DFT results

Crystal  Space group  Case  Functional  Remark  Result  experimental value
manganese iodide  -  2D sheet, with the lattice vectors of CrI2  WC  -  electron band mass 0.82 mₑ  -
orthorhombic ordered Ga0.25Al0.75Sb  Pmm2  -  SCAN  -  DOS within ~0.2 eV of EF 0.560 states/eV per atom  -
bcc tantalum  -  -  DFT (PBEsol)  -  bulk modulus B 209 GPa  bulk modulus = 196 GPa (bcc, single crystal, 300 K, adiabatic)
monoclinic ordered SnS1.25Se0.75  Cm  -  PBE+D3(BJ)  -  ΔEf -0.47 eV atom⁻¹  -
tetragonal YPd2Si2  I4/mmm  -  PET-OMat-S (machine-learned potential)  -  ΔEf -0.95 eV atom⁻¹  -
monoclinic ordered GeS0.25Te0.75  Pm  -  rev-vdW-DF2  -  atomic volume 26.3 A^3/atom  -
cubic In6NBr3  Fm-3m  -  PET-OMat-S (machine-learned potential)  without LO-TO splitting  highest-frequency Γ mode without LO–TO splitting 135 cm⁻¹  -
orthorhombic Pb3GeSn2  Imm2  -  r2SCAN meta-GGA  -  DOS within ~0.2 eV of EF 0.204 states/eV per atom  -
In3Al3PAs5  P3m1  -3% biaxial strain in the (0001) plane  DFT-LDA  -  electron band mass 0.06 mₑ  -
hexagonal lanthanum chloride  -  -  GW (G0W0@PBE)  -  theoretical min. direct gap 7.272 eV  band gap = 7.0 eV
tin monosulfide  -  2D sheet, uniaxially strained by +3.2% along a shortest lattice vector, transverse dimensions unchanged  DFT (PBEsol)  without LO-TO splitting  highest-frequency Γ mode without LO–TO splitting 303 cm⁻¹  -
tetragonal ordered Zr0.5Ti0.5O2  I-4m2  -3% biaxial strain parallel to (001)  DFT-LDA  -  atomic volume 12.3 A^3/atom  -